{"compound": "rhombohedral Ca₂PtSe (calcium platinum selenide)", "space_group": "R3̄m", "method": "TASK", "effective mass of electrons [m_e]": 0.25}
{"compound": "rhombohedral Ag₂Li₂SrP₂ (silver lithium strontium phosphide)", "space_group": "R3̄m", "method": "PBEsol", "remark": "doubtful: the gap is so narrow that the bands may be inverted", "hole effective mass (harmonic mean over directions) [m_e]": 0.224}
{"compound": "orthorhombic CoB (cobalt monoboride)", "space_group": "Pnma", "system": "+3% (010) biaxial strain", "method": "MACE-MPA-0 (machine-learned potential)", "atomic volume [Å3/atom]": 8, "experimental value": "unstrained CoB (Pnma): volume 7.86 Å³/atom (diffraction)"}
{"compound": "monoclinic InGaScAsS₃", "space_group": "Cm", "method": "PBEsol", "bulk modulus B0 [GPa]": 26}
{"compound": "tetragonal intermetallic MnCo₃Ga₄", "space_group": "P4/mmm", "method": "LDA", "remark": "doubtful: it includes the strain energy of another functional's geometry", "enthalpy of formation [eV per atom]": -0.2}
{"compound": "Ga2AlN2P", "space_group": "Imm2", "system": "+1.6% biaxial strain in the (001) plane", "method": "r2SCAN", "E(ε) − E(0) [meV atom⁻¹]": 4.416, "average in-plane stress (tensile positive) [GPa]": 3.211}
{"compound": "hexagonal Ag₆InSb (silver indium antimonide)", "space_group": "P6̄m2", "method": "r2SCAN", "atomic volume [Å3/atom]": 19}
{"compound": "D022 VPt3", "space_group": "I4/mmm", "system": "-0.75% uniaxial strain along [110]", "method": "PET-OMat-S (machine-learned potential)", "remark": "without LO-TO splitting", "maximum zone-center phonon frequency (no LO-TO splitting) [cm⁻¹]": 178}
{"compound": "As", "space_group": "P-3m1", "method": "r2SCAN", "DOS near EF (about ±0.4 eV) [states/eV per atom]": 0.122}
{"compound": "hexagonal intermetallic Ti₂PtNiAl₂", "space_group": "P6̄m2", "method": "PBEsol", "DOS near EF (about ±0.2 eV) [states/eV per atom]": 0.758, "Voigt–Reuss–Hill shear modulus [GPa]": 51.16, "aggregate Young's modulus Y (VRH) [GPa]": 138.6, "c11 [GPa]": 290.4, "c12 [GPa]": 129.9, "c13 [GPa]": 104.3}
{"compound": "cubic intermetallic ScAgCuIn", "space_group": "F4̄3m", "method": "SCAN", "enthalpy of formation [eV per atom]": -0.4}
{"compound": "Ag2HgGeS2TeSe", "space_group": "P1", "method": "r2SCAN", "remark": "doubtful: the gap is so narrow that the bands may be inverted", "hole effective mass (harmonic mean over directions) [m_e]": 0.707}
{"compound": "trigonal In₅GaAs₂Sb₄", "space_group": "P3m1", "method": "PBEsol", "Voigt–Reuss–Hill shear modulus [GPa]": 22.33, "aggregate Young's modulus Y (VRH) [GPa]": 57.73, "c11 [GPa]": 79.79, "c12 [GPa]": 30.49, "c13 [GPa]": 26.80, "c33 [GPa]": 90.54}
{"compound": "orthorhombic BaCu₃O₄ (barium copper oxide)", "space_group": "Cmmm", "system": "under uniaxial strain of +3% in the [001] direction", "method": "r2SCAN", "unit-cell parameter a [angstrom]": 5.496, "lattice parameter b [angstrom]": 10.94, "length of lattice vector c [angstrom]": 4.072, "density ρ [g/cm³]": 5.315, "mean nearest-neighbour (NN) spacing [angstrom]": 2.034, "shortest Cu–X distance (X in the first shell) [angstrom]": 1.916, "experimental value": "BaCu3O4 (Cmmm): a = 5.5, b = 10.98, c = 3.92 Å (diffraction, on the paper's own axes)"}
{"compound": "tetragonal intermetallic Mn₂CoZn", "space_group": "P4mm", "method": "LAK", "magnetization M [Bohr magnetons per atom]": 2.2}
{"compound": "In4S2Te3Se", "space_group": "P1", "method": "HSE06", "remark": "doubtful: it includes the strain energy of another functional's geometry", "In₂STe₂–In₂SSe₂ mixing energy (Imm2 endmembers as reference) [meV atom⁻¹]": 4.383}
{"compound": "orthorhombic intermetallic Mg₂Ru₃In", "space_group": "Cmmm", "method": "WC", "remark": "without LO-TO splitting", "maximum zone-center phonon frequency (no LO-TO splitting) [cm⁻¹]": 337}
{"compound": "monoclinic In₅GaAsPSb₄", "space_group": "Cm", "system": "under uniaxial strain of -0.5% in the [100] direction", "method": "r2SCAN", "E(ε) − E(0) [meV atom⁻¹]": 0.122, "uniaxial normal stress (compression negative) [GPa]": -0.250}
{"compound": "tetragonal CdHg₄SSe₄", "space_group": "I4̄m2", "method": "PBEsol", "remark": "without LO-TO splitting", "maximum zone-center phonon frequency (no LO-TO splitting) [cm⁻¹]": 232}
{"compound": "monoclinic Cs₂TeBr₃Cl₃", "space_group": "Cm", "method": "MACE-MPA-0 (machine-learned potential)", "atomic volume [Å3/atom]": 38}
{"compound": "B3 beryllium selenide", "system": "+1% (001) biaxial strain", "method": "GFN1-xTB (tight binding)", "E(ε) − E(0) [meV atom⁻¹]": 1.766, "average in-plane stress (tensile positive) [GPa]": 1.627}
{"compound": "tetragonal SnGeSi₄", "space_group": "I4̄m2", "system": "+3.6% shear deformation between [110] and [001]", "method": "r2SCAN", "lowest zone-centre optic mode frequency (negative when imaginary) [cm⁻¹]": 86.29}
{"compound": "orthorhombic Cd₂HgS₂Te", "space_group": "Imm2", "method": "HSE06", "atomic volume [Å3/atom]": 29}
{"compound": "trigonal PbGe₁₂Si₃", "space_group": "P3m1", "method": "LDA", "DOS near EF (about ±0.4 eV) [states/eV per atom]": 0.105}
{"compound": "2H delafossite copper aluminum oxide", "system": "(112̄0) in-plane biaxial strain of -3.6%, no out-of-plane cell relaxation", "method": "PBEsol+D3(BJ)", "average ε∞": 5.783, "directionally averaged long-wavelength refractive index": 2.405, "experimental value": "unstrained CuAlO2 (R-3m): electronic permittivity 3.6 (single crystal, along c, refractive index from interference fringes)"}
{"compound": "In2Al2PAs3", "space_group": "P3m1", "system": "-1.2% biaxial strain in the (10-10) plane", "method": "r2SCAN", "E(ε) − E(0) [meV atom⁻¹]": 3.156, "average in-plane stress (tensile positive) [GPa]": -1.710}
{"compound": "orthorhombic intermetallic V₆NbMo", "space_group": "Amm2", "method": "r2SCAN", "atomic volume [Å3/atom]": 14}
{"compound": "MgTiRhAl", "space_group": "F-43m", "method": "LDA", "enthalpy of formation [eV per atom]": -0.6}
{"compound": "tetragonal Li₂CaOS", "space_group": "P4/mmm", "method": "HSE06", "theoretical min. direct gap [eV]": 4.295}
{"compound": "SrCaBi2O6", "space_group": "R3", "system": "-2.25% biaxial strain in the (10-10) plane", "method": "r2SCAN", "theoretical min. direct gap [eV]": 2.769}
{"compound": "RbYSe2", "space_group": "R3m", "method": "HSE06", "theoretical min. direct gap [eV]": 3.571}
{"compound": "tetragonal ordered Ba₀.₈Sr₀.₂O", "space_group": "I4/m", "method": "PBEsol", "remark": "without LO-TO splitting", "maximum zone-center phonon frequency (no LO-TO splitting) [cm⁻¹]": 301}